Computed values

We ran CHGNet 0.3.0 (machine-learned potential) on tetragonal Cr2Pd (P4/nmm, #129) (at 2 GPa) (remark: without LO-TO splitting) and found that its ω_max(Γ) is 273 cm⁻¹.

When hexagonal Ta2Nb3VN6 (P-6m2, #187) is calculated with DFT-HSE06, the theoretical E_g is 0.0 eV.

We ran DFT-PBEsol on orthorhombic SnCGeSi5 (Pmm2, #25) and found that its volume per atom is 19 Å^3/atom.

We ran DFT-PBEsol on LuHfSbO6 (P312) (on the lattice of LaHfSbO6) and found that its total (electronic + ionic) dielectric constant is 32.

When orthorhombic La2NiSb (Amm2, #38) is calculated with PBEsol+DMFT, the largest local d moment surviving at long times in the paramagnet is 0.106 μ_B, the maximum equal-time d-shell moment is 1.025 μ_B and the effective mass enhancement is 1.148.

We ran HSEsol on tetragonal AlYPd2 (P4/mmm, #123) and found that its theoretical E_g is 0.0 eV.

We ran DFT-PBEsol on rhombohedral Sc6WO12 (R-3, #148) and found that its min. optical phonon freq. at Γ (imag. as negative) is 132.9 cm⁻¹, its average electronic part of the relative permittivity is 5.290, its n_avg (long-wavelength limit, mean over directions) is 2.300 and its birefringence Δn (n_e − n_o) is -0.054.

We ran BEEF-vdW on trigonal Pt5Se6Te4 (P3m1, #156) (at 0.5 GPa) and found that its volume per atom is 23 Å^3/atom.

When orthorhombic YAl2N3 (Cmc21, #36) (on the lattice of InAl2N3) is calculated with DFT-HSE06, the theoretical smallest direct gap is 3.971 eV.

We ran DFT (LDA) on trigonal NbBrCl (P3m1, #156) (remark: doubtful: the cells may be in different spin or electronic states, so their differences needn't come from the stated change) and found that its enthalpy of formation is -1.4 eV atom⁻¹.

We ran PBEsol0 on cubic GeTe (Fm-3m) and found that its theoretical smallest direct gap is 0.923 eV.

We ran LMBJ on monoclinic Mg4SSe2Te (C2/m, #12) (remark: doubtful) and found that its directional harmonic mean hole mass ⟨1/m_h*⟩⁻¹ is 0.537 mₑ.

We ran DFT-HSE06 on orthorhombic Ba2PtZn (Amm2, #38) (on the lattice of Sr2PtZn) and found that its theoretical E_g is 0.0 eV.

We ran DFT-HSE06 on tetragonal MnNi2Al3 (P4/mmm, #123) and found that its net magnetic moment μ is 0.6 Bohr magnetons per atom.

We ran DFT-HSE06 on RbKS (P4/nmm) and found that its volume per atom is 34 Å^3/atom.

When cubic MgRhCuSn (F-43m, #216) is calculated with DFT-r2SCAN, the min. optical phonon freq. at Γ (imag. as negative) is 103.1 cm⁻¹.

When Cs2Ag2TiTe4 (C222) is calculated with DFT-r2SCAN, the average electron effective mass is 0.87 mₑ.

When hexagonal ZrMo2C (P63/mmc, #194) is calculated with DFT-r2SCAN, the volume per atom is 15 Å^3/atom.

When hexagonal HfMoSi (P-62m, #189) is calculated with DFT-r2SCAN, the average DOS within approximately ±0.2 eV of the Fermi level is 0.992 states/eV per atom.

We ran DFT (LDA) on trigonal CaMg2Sb2 (P-3m1, #164) (+2% biaxial strain in the (0001) plane) and found that its volume per atom is 27 Å^3/atom. When unstrained CaMg2Sb2 (P-3m1) is measured, the volume is 28.51 Å³/atom (diffraction).

We ran SevenNet-l3i5+D3(BJ) (machine-learned potential) on rhombohedral In6NP4As (R3, #146) (+2% biaxial strain in the (0001) plane) and found that its volume per atom is 24 Å^3/atom.

When L12 Pd3Au (Pm-3m) is calculated with MACE-MPA-0 (machine-learned potential), the enthalpy of formation is -0.1 eV atom⁻¹.

When tetragonal KBe4As3 (P4/mmm, #123) is calculated with PET-MAD-S 1.6 (machine-learned potential), the enthalpy of formation is -0.4 eV atom⁻¹.

We ran DFT (LDA) on 1T-hafnium(IV) selenide (+1.5% biaxial strain in the (0001) plane, other dimensions held) (remark: doubtful: the gap is so narrow that the bands may be crossed or inverted) and found that its theoretical smallest direct gap is 1.134 eV. In the lab, unstrained HfSe2 (1T, P-3m1) shows a smallest direct gap of 2.02 eV (reflectivity).